{"compound": "HfMn4Al", "space_group": "No. 216", "method": "mBEEF", "remark": "doubtful", "largest single-site spin moment (m_max) [μ_B]": 0.933}
{"compound": "Ta3MnGa2C2", "space_group": "P3m1", "method": "DFT-r2SCAN", "largest single-site spin moment (m_max) [μ_B]": 3.035}
{"compound": "(010) BaVSn2F8 surface", "space_group": "No. 2", "system": "11.0 Å thick", "method": "DFT-HSE06", "largest single-site spin moment (m_max) [μ_B]": 2.366}
{"compound": "(10-10) AgCuF6 surface", "space_group": "No. 148", "system": "6.1 Å thick", "method": "DFT-HSE06", "largest single-site spin moment (m_max) [μ_B]": 1.193}
{"compound": "(010) TlFeBr3 surface", "space_group": "No. 62", "system": "3.8 Å thick", "method": "PBEsol+SOC", "largest single-site spin moment (m_max) [μ_B]": 3.330, "magnitude of the largest atomic orbital magnetic moment [μ_B]": 0.110}
{"compound": "NbOBrI2", "space_group": "No. 5", "system": "neutral V_I center (site 1 of 2), simulation box of 30 atoms", "method": "r2SCAN+D3(BJ)-ATM", "remark": "doubtful: differences from other cells or methods may come from unequal k-meshes, smearings or other settings", "largest single-site spin moment (m_max) [μ_B]": 0.213}
{"compound": "(110) Ag2PdCoF6 surface", "space_group": "No. 2", "system": "6.4 Å thick", "method": "PBEsol+U", "largest single-site spin moment (m_max) [μ_B]": 3.131}
{"compound": "TiVO4", "system": "slab cut parallel to the (010) plane, ~8 Å thick ({100} of the parent tetragonal lattice), outermost O replaced by S", "method": "HSE03", "largest single-site spin moment (m_max) [μ_B]": 0.840}
{"compound": "2H-carborundum", "space_group": "No. 186", "system": "Au_Si center, 1 out of 36", "method": "r2SCAN+D3(BJ)", "largest single-site spin moment (m_max) [μ_B]": 0.429}
{"compound": "Mn2FeMoO6", "space_group": "No. 146", "method": "DFT-HSE06", "remark": "doubtful", "largest single-site spin moment (m_max) [μ_B]": 4.248, "measured": "ordered moment = 4 μB (for Mn, 10 K, powder neutron diffraction)"}
{"compound": "CsCdCl2Br", "space_group": "No. 123", "system": "neutral V_Cs center, simulation box of 40 atoms", "method": "DFT-HSE06", "largest single-site spin moment (m_max) [μ_B]": 0.057}
{"compound": "AgNiSO4F", "space_group": "P-1", "system": "neutral Ni-on-S antisite, 32-atom cell", "method": "DFT-r2SCAN", "largest single-site spin moment (m_max) [μ_B]": 1.753}
{"compound": "AgVF6", "space_group": "P42/mcm", "system": "neutral V-on-Ag antisite, 32-atom cell", "method": "DFT-HSE06", "remark": "doubtful: differences from other cells or methods may come from unequal k-meshes, smearings or other settings", "largest single-site spin moment (m_max) [μ_B]": 1.613}
{"compound": "(110) Sc2CrF8 surface", "space_group": "No. 12", "system": "15.3 Å thick", "method": "DFT-PBEsol", "largest single-site spin moment (m_max) [μ_B]": 3.185}
{"compound": "Cs2TlTiCl6", "space_group": "R-3", "system": "neutral Cs vacancy, 30-atom cell", "method": "DFT-r2SCAN", "remark": "doubtful: the run may have ended in a false, metastable or unconverged electronic or spin state", "largest single-site spin moment (m_max) [μ_B]": 0.851}
{"compound": "(010) Li3SbNi2O6 surface", "space_group": "No. 12", "system": "4.5 Å thick", "method": "mTASK", "largest single-site spin moment (m_max) [μ_B]": 1.688}
{"compound": "FeBi2SnO6", "space_group": "No. 14", "method": "PBEsol+U", "largest single-site spin moment (m_max) [μ_B]": 3.654}
{"compound": "(110) Mg2Cr2O7 surface", "space_group": "No. 12", "system": "14.8 Å thick", "method": "r2SCAN+rVV10", "largest single-site spin moment (m_max) [μ_B]": 1.452}
{"compound": "(100) LiFeN surface", "space_group": "No. 31", "system": "4.3 Å thick", "method": "N12", "largest single-site spin moment (m_max) [μ_B]": 2.012}
{"compound": "IrNiO4", "space_group": "I41md", "system": "(110) surface, 4.4 Å film", "method": "DFT-PBEsol", "remark": "doubtful", "largest single-site spin moment (m_max) [μ_B]": 0.278}
{"compound": "Sr8AuAs5", "space_group": "No. 82", "system": "La_Sr center (site 2 of 2), 1 out of 16", "method": "TASK", "remark": "doubtful: the result may have an error that comes from the set-up or the analysis", "largest single-site spin moment (m_max) [μ_B]": 0.076}
{"compound": "VPt3S2Se6", "space_group": "Pm", "system": "sheet, 1 layer", "method": "HSE06+D3(BJ)", "largest single-site spin moment (m_max) [μ_B]": 1.329}
{"compound": "Zr3GeO8", "space_group": "I-42m", "system": "Re substituting for Ge, 1 in 4", "method": "DFT-PBEsol", "remark": "doubtful: differences from other cells or methods may come from unequal k-meshes, smearings or other settings", "largest single-site spin moment (m_max) [μ_B]": 0.501}
{"compound": "LaIr2O6", "space_group": "No. 162", "method": "DFT-HSE06", "largest single-site spin moment (m_max) [μ_B]": 0.869}
{"compound": "LiFeAl2O6", "space_group": "C2/m", "system": "(010) surface, 8.4 Å film", "method": "DFT-r2SCAN", "remark": "not the ground state", "largest single-site spin moment (m_max) [μ_B]": 2.547}
{"compound": "MgCoCuO4", "space_group": "Imma", "method": "r2SCAN+rVV10", "largest single-site spin moment (m_max) [μ_B]": 1.000}
{"compound": "NaCoF3", "space_group": "Pnma", "method": "HSEsol", "remark": "not the ground state", "largest single-site spin moment (m_max) [μ_B]": 2.742, "measured": "ordered moment = 3.4 μB (for Co, 4.2 K)"}
{"compound": "Cs2RbCrF6", "space_group": "No. 225", "method": "LDA+U", "largest single-site spin moment (m_max) [μ_B]": 2.857}
{"compound": "angelellite (Fe4As2O11)", "method": "DFT-r2SCAN", "remark": "not the ground state", "largest single-site spin moment (m_max) [μ_B]": 4.168, "measured": "ordered moment = 3.34 μB (for Fe, neutron powder diffraction)"}
{"compound": "rhombohedral perovskite potassium metaniobate", "system": "Sc_Nb center, 1 out of 7", "method": "WC", "largest single-site spin moment (m_max) [μ_B]": 0.071}
{"compound": "NbSnS2Se2", "space_group": "No. 164", "system": "Fe_Sn center, 1 out of 4", "method": "HSEsol", "largest single-site spin moment (m_max) [μ_B]": 1.244}
{"compound": "3R-silver indium oxide", "system": "Ru_Ag center, 1 out of 7", "method": "DD-r2SCANH", "remark": "doubtful: differences from other cells or methods may come from unequal k-meshes, smearings or other settings", "largest single-site spin moment (m_max) [μ_B]": 1.738}